Formula  Space group  System  Functional  Result  experiment
MoAg₂  Immm  -  PET-OMat-S (machine-learned potential)  lowest optical phonon frequency at Γ (imaginary shown as negative) 90.35 1/cm  -
HfMoN₂  P6̄m2  -  r2SCAN  lowest optical phonon frequency at Γ (imaginary shown as negative) 97.92 1/cm  -
ScInYN3  P3m1  -  PET-OMAD-S (machine-learned potential)  lowest optical phonon frequency at Γ (imaginary shown as negative) 106.7 1/cm; lattice thermal conductivity at 300 K, averaged over x, y and z 8.447 W/mK; in-plane (⊥ c) lattice thermal conductivity at 300 K 8.997 W/mK; c-axis lattice thermal conductivity at 300 K 7.347 W/mK; average lattice thermal conductivity of the isotopically pure crystal at 300 K 8.452 W/mK  -
hcp Re  P6₃/mmc  +1.5% (101̄0) biaxial strain  r2SCAN  lowest optical phonon frequency at Γ (imaginary shown as negative) -40.04 1/cm  -
rock salt HfN  -  +3% (001) biaxial strain, out-of-plane dimension fixed  PBEsol  lowest optical phonon frequency at Γ (imaginary shown as negative) 418.6 1/cm; e-ph resistivity at 300 K (I ∥ ab) 17.06 uOhm cm; phonon contribution to the c-axis resistivity at 300 K 12.63 uOhm cm; electron-phonon coupling strength λ 0.880; electron mean free path (EMFP) at 300 K 4.597 nm  unstrained HfN (NaCl type, Fm-3m): resistivity = 32 μΩ cm; unstrained HfN (rock-salt, Fm-3m): resistivity = 33 μΩ cm (bulk, approximate)
PdNiSi₄  P4/mmm  -  MACE-MPA-0 (machine-learned potential)  lowest optical phonon frequency at Γ (imaginary shown as negative) 46.42 1/cm  -
AlB2-type NbB₂  -  -1% (112̄0) biaxial strain  PBEsol  lowest optical phonon frequency at Γ (imaginary shown as negative) 434.8 1/cm; electron-phonon coupling strength λ 0.658; electron mean free path (EMFP) at 300 K 8.448 nm  unstrained NbB2 (P6/mmm): electron–phonon coupling constant = 0.36 (polycrystal, by McMillan's formula, McMillan formula from calorimetric Tc and Debye temperature)
antifluorite Li₂Se  -  -2% (111) biaxial strain  PBEsol  lowest optical phonon frequency at Γ (imaginary shown as negative) 288.5 1/cm; lattice thermal conductivity at 300 K, averaged over x, y and z 12.98 W/mK; in-plane (⊥ c) lattice thermal conductivity at 300 K 13.15 W/mK; c-axis lattice thermal conductivity at 300 K 12.63 W/mK; average lattice thermal conductivity of the isotopically pure crystal at 300 K 14.37 W/mK  -